DFT results

| crystal | space group | case | theory | remark | result | expt. |
|---|---|---|---|---|---|---|
| LaPtCd2 | Cmcm | compare: mixture | DFT (PBEsol) | - | PBEsol equilibrium volume 22.53 A^3/atom; E<sub>form</sub> at the PBEsol level -0.674 eV atom⁻¹ | - |
| gadolinium oxide hydroxide (GdO(OH)) | Pmn2<sub>1</sub>, no. 31 | compare: structure | DFT (PBEsol) | - | PBEsol equilibrium volume 11.11 A^3/atom; E<sub>form</sub> at the PBEsol level -2.635 eV atom⁻¹; maximum local magnetic moment (PBEsol) 6.79 μ_B | - |
| HfOsAs | P-62m | compare: mixture | DFT (PBEsol) | - | PBEsol equilibrium volume 16.02 A^3/atom; E<sub>form</sub> at the PBEsol level -0.595 eV atom⁻¹ | - |
| monoclinic dysprosium sesquioxide | C2/m, no. 12 | compare: structure | DFT (PBEsol) | 4f levels left out | PBEsol equilibrium volume 13.46 A^3/atom; E<sub>form</sub> at the PBEsol level -3.634 eV atom⁻¹ | Dy2O3 (C-type cubic (bixbyite), Ia-3): formation enthalpy = -1860 kJ/mol (298 K); Dy2O3 (Ia-3): volume = 15.01 Å³/atom (diffraction) |
| Ba<sub>3</sub>SrCuO<sub>5</sub> | Cmcm, no. 63 | compare: mixture | DFT (PBEsol) | - | PBEsol equilibrium volume 18.13 A^3/atom; E<sub>form</sub> at the PBEsol level -2.263 eV atom⁻¹ | - |
| triberyllium diphosphide (Be<sub>3</sub>P<sub>2</sub>) | Ia-3, no. 206 | compare: elements | DFT (PBEsol) | - | PBEsol equilibrium volume 13.00 A^3/atom; E<sub>form</sub> at the PBEsol level -0.244 eV atom⁻¹ | - |
| barium lithium fluoride (LiBaF<sub>3</sub>) | Pm-3m, no. 221 | compare: mixture | DFT (PBEsol) | - | PBEsol equilibrium volume 12.40 A^3/atom; E<sub>form</sub> at the PBEsol level -3.524 eV atom⁻¹ | - |
| CaSm<sub>4</sub>Ni<sub>2</sub>B<sub>6</sub> | R-3m, no. 166 | compare: mixture | DFT (PBEsol) | 4f levels left out | PBEsol equilibrium volume 15.71 A^3/atom; E<sub>form</sub> at the PBEsol level -0.455 eV atom⁻¹ | - |